Simulation summary

## trigonal ordered Mo0.5W0.5Sb (P-3m1)
PW91 results
largest single-site spin moment (m_max): 0.616 μ_B

## CsTl2FeF5 (P4/mbm)
r2SCAN results
largest single-site spin moment (m_max): 3.690 μ_B

## tetragonal CaNi4Sn2 (I4/mcm)
PBE results
largest single-site spin moment (m_max): 0.000 μ_B

## monoclinic Cu3Mn2O6Sb (C2/m)
PBE+U results
largest single-site spin moment (m_max): 4.610 μ_B

## orthorhombic AgLuMnO4 (Pbcm)
PBE+U results
largest single-site spin moment (m_max): 3.350 μ_B

## MoOS (F-43m), +1.8% shear strain between [001] and [110]
PBE results
largest single-site spin moment (m_max): 1.767 μ_B
elastic strain energy: 0.161 meV per atom
shear component of the stress tensor: 0.220 GPa

## Ruddlesden–Popper F4K2Ni
vdW-DF-cx results
largest single-site spin moment (m_max): 1.685 μ_B
experiment: ordered moment = 2 μB (F4K2Ni type, for Ni)

## LiCrS2 (P-3m1)
LDA+U results
remark: not the ground state
largest single-site spin moment (m_max): 2.934 μ_B
experiment: ordered moment = 2.26 μB (powder, for Cr, neutron diffraction)